[r2SCAN] Bi3AuAg2Ba3 (P63/mmc): density = 8.03 g/cm³, energy above competing phases = 1 meV/atom, cohesive energy = 3.30 eV/atom, states at Fermi level = 0.03 per eV per atom
[r2SCAN] Ta4Mo5 (P-3m1): formation energy = -0.20 eV/atom
[r2SCAN] IrLaH6 (R-3m): formation energy = -0.61 eV/atom
[r2SCAN] SnMnNa2S4 (I-4): volume = 25.4 Å³/atom
[PBE] Co2Ca (P63/mmc): formation energy = 0.12 eV/atom
[PBE] Dy3Pd2Si3 (Cmcm) (remark: 4f moments left out): net magnetic moment = 0.00 μB/atom
[r2SCAN+rVV10] Nd(OH)3·H2O (Pnma) (remark: 4f moments left out): net magnetic moment = 0.00 μB/atom
[r2SCAN+U] NiNaO2 (Pmmn): largest atomic moment = 0.94 μB, magnetisation = 0.00 T, lead of parallel spins over the best other order = -52.4 meV per magnetic atom; vs expt.: NiNaO2 (monoclinic Jahn-Teller distorted layered structure, C2/m): ordered moment = 1 μB (powder, for Ni, neutron diffraction)
[r2SCAN+rVV10] ZrGaTe (P-3m1): density = 6.60 g/cm³, cohesive energy = 4.64 eV/atom, states at Fermi level = 0.28 per eV per atom
[r2SCAN] La2Ni2O5 (C2/c): volume = 12.6 Å³/atom
[r2SCAN+U] MnPtO3 (R-3): largest atomic moment = 4.09 μB, magnetisation = 0.00 T, lead of parallel spins over the best other order = -20 meV per magnetic atom
[r2SCAN] LaNaS4 (I422): volume = 22.1 Å³/atom
[r2SCAN] PdF4 (I4/mmm): computed band gap = 0.00 eV
[r2SCAN] Cu4Pr2As5 (I4/mmm) (remark: 4f moments left out): net magnetic moment = 0.00 μB/atom
[an optimally tuned hybrid (PBE-based)] chalcopyrite CuAlS2 (I-42d): tuned share of exact exchange at short range = 26.0 %, spread of the Wannier function that it's tuned on = 2.83 Å²
[r2SCAN+U+rVV10] CrMgRb2Cl6 (I4/mmm): volume = 24.9 Å³/atom